First-principles data

CrW, film, in (001) orientation,, approximately 12 Å thick, with V on the outermost W sites
functional: MS-PBEl
remark: doubtful
electronic DOS in a window of about ±0.2 eV centered on the Fermi energy: 0.601 states/eV per atom
spin polarization P close to the Fermi level: 36.96 %
maximum local spin moment: 1.986 μB

RbSbF3Br in No. 2
functional: PBEsol
cell volume per atom: 22.2 A^3/atom
expt.: volume = 22.29 Å³/atom (diffraction)

Ni12Co5Fe in No. 65
functional: PET-OMat-S (machine-learned potential)
G_Hill: 96.15 GPa
Young's modulus (Voigt–Reuss–Hill average): 247.4 GPa
Poisson's ratio from the Hill-averaged bulk and shear moduli: 0.287
polycrystalline longitudinal sound velocity: 5.980 km/s
transverse acoustic velocity v_T in polycrystalline form: 3.270 km/s
Debye temperature Θ_D from the average sound velocity: 490.8 K

RhV7 in No. 229
functional: HSE06
electronic DOS in a window of about ±0.4 eV centered on the Fermi energy: 0.941 states/eV per atom

CsLiCd3O4 in Cm
functional: MACE-MPA-0 (machine-learned potential)
remark: without LO-TO splitting
highest-frequency Γ mode without LO–TO splitting: 468 cm^-1

Mo3Ru in Pm-3n, neutral Mo-on-Ru antisite, 32-atom cell, Ru-rich
functional: HSE06
remark: doubtful: it includes the strain energy of another functional's geometry
ΔE_f: -0.08 eV

Pt5NiGe3 in Amm2
functional: TASK
electronic DOS in a window of about ±0.2 eV centered on the Fermi energy: 0.243 states/eV per atom

KHSeO3 (potassium hydrogen selenite) in No. 2, (110) surface, thickness t = 10.0 Å
functional: HSE06
calculated band gap E_g: 5.68 eV

ThNAt in No. 129, C replacing N, 1 out of 8
functional: HSEsol
calculated largest gap near E_F: 2.705 eV
calculated energy of the lowest unoccupied state relative to the highest occupied state: 0.000 eV
total spin magnetic moment of the cell: 1 μB
maximum local spin moment: 0.500 μB

VTa2O6 in No. 12, Cl replacing O (next to 1 Ta), 1 out of 24
functional: r2SCAN
remark: doubtful: the cells may be in different spin or electronic states, so their differences needn't come from the stated change
total spin magnetic moment of the cell: 11 μB

In2CuAu8 in No. 71
functional: r2SCAN
calculated band gap E_g: 0.00 eV

Zn2STe in R3m
functional: WC
cell volume per atom: 24.1 A^3/atom

Sn4PSe3 in No. 139, (100) surface, thickness t = 11.6 Å
functional: PBEsol
electronic DOS in a window of about ±0.2 eV centered on the Fermi energy: 0.372 states/eV per atom

Ag3NiCo4 in No. 65
functional: LDA
cell volume per atom: 12.4 A^3/atom

Al2AgLiS4 in No. 82
functional: rSCAN
cell volume per atom: 20.5 A^3/atom

Ni3Mg2Si in No. 166, neutral Si on the Ni site, 24-atom supercell, referenced to the pure elements
functional: PET-OMat-S (machine-learned potential)
ΔE_f: 0.37 eV

Ru2SrO6 in No. 162, C replacing O, 16.7% C substitution
functional: r2SCAN
remark: doubtful
total spin magnetic moment of the cell: 0.198 μB
maximum local spin moment: 0.065 μB

ordered inverse spinel magnesium orthotitanate, Au replacing Mg (4-fold site), 1 out of 8
functional: r2SCAN
substitution energy: 7.75 eV

AgScAs2 in No. 129, (100) surface, thickness t = 9.6 Å
functional: PBEsol
electronic DOS in a window of about ±0.2 eV centered on the Fermi energy: 0.297 states/eV per atom

Na2InRhSe4 in P2/m
functional: rev-vdW-DF2
remark: doubtful: it includes the strain energy of another functional's geometry
enthalpy of mixing ΔH_mix from the R-3m end members NaRhSe2 and NaInSe2: 15.74 meV per atom

In3Ir in No. 63
functional: optB88-vdW
remark: doubtful: it includes the strain energy of another functional's geometry
formation energy per atom: -0.08 eV atom⁻¹

Sr2CaNbO6 in P21/c, neutral Sr-on-Ca antisite, 40-atom cell
functional: r2SCAN
electronic DOS in a window of about ±0.4 eV centered on the Fermi energy: 0.943 states/eV per atom

minium (lead(II,IV) oxide), Cr replacing Pb (6-fold site), 1 out of 12
functional: HSE06
calculated energy of the lowest unoccupied state relative to the highest occupied state: 1.578 eV
total spin magnetic moment of the cell: 2 μB
maximum local spin moment: 1.846 μB

Cd2CaSrP3 in No. 8
functional: HSE06
calculated band gap E_g: 1.18 eV